First-principles data

orthorhombic CrAl6 in Cmcm / r2SCAN / bulk modulus: 92 GPa
Mn3Co4Al in Im-3m, (211) surface / r2SCAN / work function: 4.21 eV
orthorhombic PrBeN in Cmcm / r²SCAN+rVV10 (remark: 4f moments left out) / net moment: 0.00 μB per atom
hexagonal BiPO4 in P3121 / r2SCAN / volume: 15.3 Å³ per atom [expt.: volume 15.08 Å³/atom (diffraction)]
orthorhombic BaCrF5 in P2_12_12_1 / r²SCANh / calculated least direct gap: 5.15 eV / calculated band gap with spin-orbit coupling: 5.14 eV / density: 4.85 g/cm³ / energy above competing phases: -75 meV/atom
Ag2MgSiSe4 in Pc / r²SCAN+rVV10 / volume: 24.8 Å³ per atom
tetragonal VCrIr2 in P4/mmm / r2SCAN / calculated band gap: 0.00 eV
rhombohedral Zr2B in R-3m / r²SCAN+rVV10 / net moment: 0.00 μB per atom
trigonal molybdenum sulfide selenide in P-3m1, S-site As / a hydrogen-like model (on r²SCAN+rVV10's band mass) (remark: a hydrogen-like estimate) / defect's acceptor level, above the valence-band top: 0.10 eV / defect's deepest level, from the nearer band edge: 0.10 eV
orthorhombic perovskite scandium aluminate(100) slab / r2SCAN / surface energy: 1.82 J/m²
cubic LiDyPd6O8 in Pm-3 / r2SCAN / density: 8.25 g/cm³ / energy above competing phases: 7 meV/atom / states at Fermi level: 0.14 per eV per atom
brannerite-type manganese metavanadate / r²SCAN+rVV10 / net moment: 0.00 μB per atom
orthorhombic nickel monosilicide in Pmmn, Al in dilute solid solution / r2SCAN / heat of solution of Al: -0.61 eV / heat of solution of Al at saturation: 0.31 eV / change of volume by one atom of Al: 1.4 Å³
rhombohedral CaVO2 in R-3m, bands: r2scan, kelvin: 600 / r²SCAN+DMFT on the frontier bands at 600 K, paramagnetic / paramagnet's gap by DMFT on the frontier bands: 3.8 eV / paramagnet's lasting local moment along one axis by DMFT on the frontier bands: 3 μB
Sn7WO16 in R-3 / r2SCAN / shear modulus: 94 GPa / Young's modulus: 245 GPa
Ga2Ti5N3 in R-3m / r2SCAN / net moment: 0.00 μB per atom